Calculated properties

wurtzite ZnTe, (101̄0) plane strained biaxially by +2.4% by PBEsol -> energy relative to the unstrained cell 9.163 meV/atom, mean in-plane stress, positive in tension 2.137 GPa
CsCl-type FeSi, at 3 GPa by PBEsol -> bulk modulus 274 GPa; vs experiment: FeSi (Pm-3m): bulk modulus 225 GPa (powder, experimental equation of state to 67 GPa)
ottemannite (Sn2S3) (Pnma), +1% uniaxial strain along [010] by HSE06 -> volume 25.3 Å³/atom; vs experiment: unstrained Sn2S3 (Pnma): volume 23.28 Å³/atom (diffraction)
Sr2Zn3 (Immm) by HSE06 -> density of states within about 0.2 eV of the Fermi level 0.463 states/eV per atom